Simulation summary

At the r2SCAN level, Mg4NiPb(001) [P4/nbm, tetragonal] (NM calculation) shows a work function of 4.20 eV.
According to RPBE, La5PSe4(10-110) [R-3m, rhombohedral] has an adsorption energy of N by RPBE of -0.01 eV.
According to r2SCAN, Sr2La2O5 [R-3m, rhombohedral] has a net moment of 0.00 μB per atom.
According to r2SCAN, face-centered cubic magnesium metal has a density of 1.78 g/cm³, a cohesive energy of 1.69 eV/atom and a states at Fermi level of 0.431 per eV per atom. In experiments on Mg (P63/mmc), the density is 1746 kg/m³ (293 K) and the cohesive energy is 1.53 eV per atom (sublimation energy).
According to r2SCAN, against HSE06's band edges, interstitial Ag in Hf3ZrO8 [P-1] has a defect's donor level, below the conduction-band bottom of 0.96 eV, a defect's acceptor level, above the valence-band top of 4.56 eV and a defect's deepest level, from the nearer band edge of 1.62 eV.
At the r2SCAN+rVV10 level, CaPdPb [Pnma, orthorhombic] (NM calculation) shows a volume of 23.4 Å³ per atom. In the lab, CaPdPb (P-62m) shows a volume of 23.00 Å³/atom (diffraction).
At the r2SCAN level, sodium bromite [P21/c, monoclinic] shows a net moment of 0.00 μB per atom.
According to r2SCAN, Ag16Cu8IrO4(PO4)7 [P1] has a bulk modulus of 71 GPa.